Compound, Symmetry, System, experiment, Theory, Remark, Result
monoclinic ZrPtSe2Te2, Cm, -, -, DFT (LDA), -, density of states within about 0.2 eV of the Fermi energy 0.247 states/eV per atom
monoclinic FeRuGa, Cm, -, -, MACE-MPA-0 (machine-learned potential), not the ground state, transverse wave speed c_T in a polycrystalline solid 2.664 km s⁻¹; Debye temperature Θ_D from the average sound velocity 373.6 K
NbNiGe, P4/nmm, -, -, MACE-MPA-0 (machine-learned potential), -, ΔE_f -0.48 eV per atom
In2Ga2SSe5, Cm, -, -, rev-vdW-DF2, -, ΔE_f -0.48 eV per atom
tetragonal ZrCoNi2Al4, P4/mmm, -, -, DFT-HSE06, doubtful: it includes the strain energy of another functional's geometry, ΔE_f -0.46 eV per atom
tetragonal Ni5SnP, P4/mmm, -, -, DFT-r2SCAN, -, theoretical band gap E_g 0.00 eV
cubic PdTe, Fm-3m, (001)-plane biaxial strain: +1.5%, unstrained PdTe (P63/mmc): volume = 21.17 Å³/atom (diffraction), WC, -, atomic volume 21.4 Å³ per atom
monoclinic C12H12S4, P21/c, under 2 GPa pressure, -, TASK, doubtful, effective mass of electrons 6.29 m_0
rhombohedral AuScO2, R-3m, -, -, G0W0+BSE, -, n(589 nm) with excitonic effects 2.897
trigonal ZnSnCl6, P3, -, -, DFT-r2SCAN, -, effective mass of electrons 0.79 m_0
tetragonal Sr4MgZn3, I41/amd, -, -, DFT-r2SCAN, -, theoretical band gap E_g 0.00 eV
tetragonal CaFeIrGe2, I-4m2, "(100) in-plane biaxial strain of +1.5%, no out-of-plane cell relaxation", -, DFT-r2SCAN, -, net spin moment 0.56 μB per atom
trigonal SiSb4Se7, P-3m1, same cell size and shape as SiBi4Se7, -, BEEF-vdW, -, elastic modulus C33 11.71 GPa; elastic modulus C44 4.34 GPa; isotropic Poisson ratio (VRH) 0.209
monoclinic Y6ScBN8, P2/m, -, -, PET-OMAD-S (machine-learned potential), -, atomic volume 13.0 Å³ per atom
SrAgTeI, P4/nmm, -, -, DFT-r2SCAN, -, effective mass of electrons 0.26 m_0
LiLuO2, I41/amd, +1.5% biaxial strain in the (110) plane, -, AM05, -, direction-averaged hole mass m_h (harmonic mean) 0.928 m_0; energy difference ΔE with respect to the unstrained lattice 3.514 meV per atom; mean in-plane normal stress in the tension-positive convention 3.093 GPa
hexagonal Mo2Ir3Ni3, P-6m2, -, -, DFT-HSE06, doubtful: it includes the strain energy of another functional's geometry, ΔE_f -0.15 eV per atom
tetragonal BaCeCo2O6, P4/mmm, -, -, optPBE-vdW, doubtful, maximum local spin moment 0.743 μB
rhombohedral Cu3AuS2, R32, [0001] axis strained uniaxially by +3%, -, LMBJ, -, theoretical band gap E_g 1.51 eV
tetragonal PtTiGeSi, P4mm, -, -, DFT-PBEsol, -, lowest optical-branch frequency at the BZ center (negative for an imaginary mode) 115.7 cm-1
orthorhombic CaVO3, -, under 8 GPa pressure, -, SOGGA, -, theoretical band gap E_g 0.00 eV
CoPd7, Fm-3m, -, -, DFT (LDA), -, density of states within about 0.2 eV of the Fermi energy 1.761 states/eV per atom; spin polarization near E_F -47.52 %; maximum local spin moment 2.085 μB
Fe4Pt, I4/m, spins parallel, -, DFT-r2SCAN, -, maximum local spin moment 3.003 μB
ZnSe, R3m, -, "ZnSe (zincblende, F-43m): bulk modulus = 62 GPa (ultrasonic)", DFT-r2SCAN, -, compression modulus 65 GPa
hexagonal HfTe2, P63mc, (0001)-plane biaxial strain: -0.8%, -, HSE06+D3(BJ), -, theoretical band gap E_g 0.00 eV
hexagonal Sc3Pd2GaSn3, P-6, same cell size and shape as Sc3Pd2Al3Ga, -, DFT-r2SCAN, -, nearest-neighbor distance averaged over all atoms 2.632 Å; average of the 12 shortest interatomic distances from the Sn site 2.928 Å
monoclinic SrCr2O5, P21/m, -, -, HISS, -, theoretical band gap E_g 3.75 eV
orthorhombic ZrTaPt8, Cmmm, same cell size and shape as ZrTaAu8, -, WC, -, density of states within about 0.2 eV of the Fermi energy 1.488 states/eV per atom
monoclinic C9H6CrO3, P21/m, under 3 GPa pressure, -, DD-RSH-CAM, -, theoretical band gap E_g 5.73 eV
rhombohedral W7Co6, R-3m, (10-10)-plane biaxial strain: +2.4%, -, DFT-HSE06, -, density of states within about 0.4 eV of the Fermi energy 0.512 states/eV per atom
tetragonal LiFePb2O6, I4/m, -, -, PBEsol+DMFT, -, long-time d-shell moment in the paramagnet (maximum over sites) 2.306 μB; largest instantaneous d-shell magnetic moment 2.719 μB
monoclinic Ti3Se4, C2/m, under 2 GPa pressure, -, DFT-PBEsol, -, longest Ti bond length in the first coordination shell 2.687 Å; ΔV/V_0 -2.271 %